Computed values

| formula | space group | system | theory | remark | effective mass of electrons [m₀] | expt. |
|---|---|---|---|---|---|---|
| LiVPtCd | F-43m | - | r2SCAN+rVV10 | - | 0.44 | - |
| CdZnSnO4 | Pmma | -2% [001] uniaxial strain | optB88-vdW | - | 0.16 | - |
| Sn2Sb2Te5 | P-3m1 | - | LDA | doubtful: the gap is so narrow that the bands may be inverted | 0.12 | - |
| SrTa2O6 (strontium metatantalate) | C2/m | - | HSE06 | - | 1.10 | - |
| BaLiBi | P63/mmc | - | r2SCAN | - | 0.36 | - |
| pyrite titanium(IV) oxide | - | - | PBEsol | - | 0.76 | TiO2 (anatase, I41/amd): electron mass = 1 m_e (approximate) |
| Cs2GeCl5Br | I4mm | - | r2SCAN+D3(BJ) | - | 0.69 | - |
| Si2H2Cl4 | P21/c | - | LDA | - | 1.63 | - |
| PbBeZn2Te4 | P3m1 | - | LDA | doubtful: the gap is so narrow that the bands may be inverted | 0.65 | - |
| Al3P2As | P3m1 | - | PBEsol | - | 0.32 | - |
| Pb3ZnSe2Te2 | Pmm2 | - | r2SCAN | - | 0.22 | - |
| Ga2O3 (gallia) | Pnma | +1.5% [100] uniaxial strain | r2SCAN+D3(BJ) | - | 0.26 | unstrained Ga2O3 (beta, monoclinic, C2/m): electron mass = 0.28 m_e |